Measurements on VAsO5 (P21/c) find a volume of 11.92 Å³/atom (298 K, diffraction).
Q: What does PBE+D3(BJ) give for vanadyl arsenate (VAsO₅) (space group Pmn2₁)?
A: The volume is 13 Å³/atom.

Task: estimate the PBE+SOC result for Ti2PdAu (space group Pmm2).
Answer: density of states within about 0.2 eV of the Fermi level 1.143 states/eV per atom and mean Fermi velocity 2.579 10⁵ m/s

Q: What does r2SCAN give for Ge₄Se₇Sn₄Te (space group Pm) (remark: doubtful)?
A: The mean electron mass is 0.32 m_e.

Task: estimate the r2SCAN result for GeN₈Si₄Zr (space group I4̄).
Answer: lattice constant a 6.753 Å, lattice constant c 6.598 Å, density 4.286 g/cm³, mean distance to the nearest neighbour 1.764 Å, shortest distance from Ge to its first shell of neighbours 1.902 Å and longest distance from Ge to its first shell of neighbours 1.902 Å

Q: What does PBE+D3(BJ) give for SnSiO4 (space group C2) (+2.4% biaxial strain in the (010) plane, other dimensions held)?
A: The mean electron mass is 0.65 m_e.

Task: estimate the r2SCAN+rVV10 result for SnMgO2 (space group P4mm) (at 3 GPa).
Answer: computed band gap 1.2 eV

Q: What does MACE-MPA-0 (machine-learned potential) give for Cd5Zn2SSe6 (space group R3m) (remark: without LO-TO splitting)?
A: The top optical phonon is 260 cm-1.

Task: estimate the PET-OMat-S (machine-learned potential) result for SrFePt (space group Imma).
Answer: volume 20 Å³/atom

Q: What does PBEsol give for RbNbSe3 (space group Amm2) (remark: doubtful)?
A: The shear modulus (Hill average) is 12.39 GPa, the Young's modulus (Hill average) is 33.04 GPa, the Poisson's ratio (Hill average) is 0.334, the longitudinal speed of sound in a polycrystal is 3.123 km/s, the transverse speed of sound in a polycrystal is 1.561 km/s and the elastic Debye temperature is 173.5 K.

Task: estimate the PET-MAD-S 1.6+D3(BJ) (machine-learned potential) result for GeSSe (space group P3m1).
Answer: lowest optical phonon at the zone centre (negative if imaginary) 137.2 cm⁻¹

Q: What does PBEsol+U give for GeMg₂O₆Ti (space group R3)?
A: The mean electron mass is 1.29 m_e.

Q: What does HSE06 give for As₂Br₂GaTa (space group Pm) (under 1.5 GPa)?
A: The computed band gap is 0.7 eV.

Task: estimate the PBE+U result for O₆PSr₂V (space group I4/mmm).
Answer: largest spin moment on one atom 1.860 μB

Q: What does PBEsol give for Ge₂Si₂TaW (space group P4/mmm)?
A: The density is 10.74 g/cm³, the mean distance to the nearest neighbour is 2.647 Å, the lattice constant a is 3.274 Å, the lattice constant c is 8.165 Å and the mean distance from the Ta site to its 10 nearest neighbours is 2.724 Å.

Task: estimate the PET-OMat-S (machine-learned potential) result for In₄N₅Y (space group I4/mmm).
Answer: volume 13 Å³/atom

In the lab, TaAs2 (C2/m) shows a highest zone-centre phonon of 286 cm⁻¹ (by Raman scattering, on a single crystal).
Task: estimate the PBEsol result for tantalum diarsenide (TaAs₂) (space group C2/m) (+1.6% (010) biaxial strain) (remark: without LO-TO splitting).
Answer: top optical phonon 261 cm-1